First-principles data

[DFT-PBE] bcc Sn in Im-3m, no. 229: mean atomic volume = 28 Å^3/atom; vs observed: Sn (I41/amd): volume = 27.06 Å³/atom (298 K, diffraction)
[DFT-PBE] ReRu in Pm-3m: mean atomic volume = 15 Å^3/atom
[PET-MAD-S 1.6 (machine-learned potential)] GeSn in Imm2, no. 44: mean atomic volume = 29 Å^3/atom
[DFT (LDA)] As2O5 in Fdd2: mean atomic volume = 14 Å^3/atom; vs observed: As2O5 (P212121): volume = 12.07 Å³/atom (diffraction)